First-principles data

Q: What does PBE+D3(BJ) give for the ordered In0.5Al0.5P0.5Sb0.5 (11-20) surface [R3m] (4.3 Å slab)?
A: The theoretical energy gap is 1.68 eV.

Task: estimate the DFT (PBEsol) result for the ordered Sn0.25Si0.75 (11-20) surface [P3m1] (8.0 Å thick hydrogen-passivated film).
Answer: theoretical energy gap 1.51 eV

Task: estimate the DFT (r2SCAN) result for the HfSiC2 (11-20) surface [R3m] (8.2 Å slab).
Answer: theoretical energy gap 0.95 eV

Task: estimate the LAK result for the Li3Cl2I (1 0 0) surface [I4/mmm] (5.8 Å slab) (remark: doubtful: the cell's symmetry or starting geometry may have kept it from a lower structure).
Answer: theoretical energy gap 3.01 eV

Task: estimate the DFT (PBEsol) result for Hf3Nb5N8 [Amm2].
Answer: theoretical energy gap 0.00 eV

Task: estimate the GW (G₀W₀@PBE) result for ordered BeSe0.5S0.5 [P-4m2].
Answer: theoretical energy gap 3.68 eV

Task: estimate the DFT (PBEsol) result for the ordered Cd0.75Zn0.25S0.5Se0.5 (11-20) surface [R3m] (10.3 Å slab).
Answer: theoretical energy gap 1.48 eV

Q: What does vdW-DF2 give for a nanosheet of orthorhombic WTe2 (2 ML)?
A: The theoretical energy gap is 0.00 eV.
Experiment gives WTe2 (1T' monolayer, Pmn21) a band gap of 0.06 eV (monolayer, film, doped, ARPES).

Task: estimate the RPBE result for a (001) thin film of VSi2 (around 10 Å in thickness).
Answer: theoretical energy gap 0.00 eV

Q: What does DFT (PBE) give for zircon-type HfSiO4?
A: The theoretical energy gap is 5.32 eV.
Experimentally, HfSiO4 (amorphous) has a band gap of 6.0 eV.

Q: What does DFT (PBEsol) give for CsRbZrF6 [P3m1]?
A: The theoretical energy gap is 7.08 eV.

Task: estimate the PBE0@PBE result for ordered K0.5Na2.5Sb [P3m1].
Answer: theoretical energy gap 1.53 eV

Task: estimate the HSE06@PBE result for the ZrO2 (1 0 0) surface [Pca2_1] (7.9 Å slab).
Answer: theoretical energy gap 5.52 eV
When ZrO2 (phase not stated) is measured, the band gap is 5.8 eV (gate oxide).

Q: What does DFT (r2SCAN) give for the (001) surface of MgTaNbO6 [P-421m] (9.2 Å film)?
A: The theoretical energy gap is 2.16 eV.

Task: estimate the DFT (PBE) result for FeCoPt6Ni4 [I4/mmm].
Answer: theoretical energy gap 0.00 eV

Q: What does hybrid DFT (HSE06) give for Na2CuF4 [P2_1/c]?
A: The theoretical energy gap is 4.96 eV.

Task: estimate the TPSS result for gamma-InSe.
Answer: theoretical energy gap 0.41 eV
In the lab, InSe (R3m) shows a band gap of 1.25 eV (γ, single crystal, 298 K, PL peak energy, exfoliated multilayer flake about 20 nm thick, photoluminescence).

Q: What does hybrid DFT (HSE06) give for the B1 LiH (1 1 0) surface (5.6 Å slab)?
A: The theoretical energy gap is 4.22 eV.

Q: What does r2SCAN0 give for CeSiO4 [I4_1/amd]?
A: The theoretical energy gap is 4.15 eV.

Task: estimate the DFT (PBEsol) result for the Li3InGa (11-20) surface [R3m] (9.0 Å slab).
Answer: theoretical energy gap 0.00 eV

Q: What does HSE06@PBE give for SiO2 [Pna21]?
A: The theoretical energy gap is 7.54 eV.
When SiO2 (α-quartz, P3121) is measured, the band gap is 8.9 eV.

Q: What does DFT (r2SCAN) give for ordered IrMo0.5W0.5O5 [Cm]?
A: The theoretical energy gap is 0.00 eV.

Q: What does HSE06@PBE give for the thortveitite-type In2Ge2O7 (1 1 0) surface [C2/m] (10.6 Å slab)?
A: The theoretical energy gap is 3.15 eV.
Measurements on bulk In2Ge2O7 (C2/m) find a band gap of 4.43 eV.

Q: What does DFT (PBEsol) give for CaZn3Cu2 [Cmmm]?
A: The theoretical energy gap is 0.00 eV.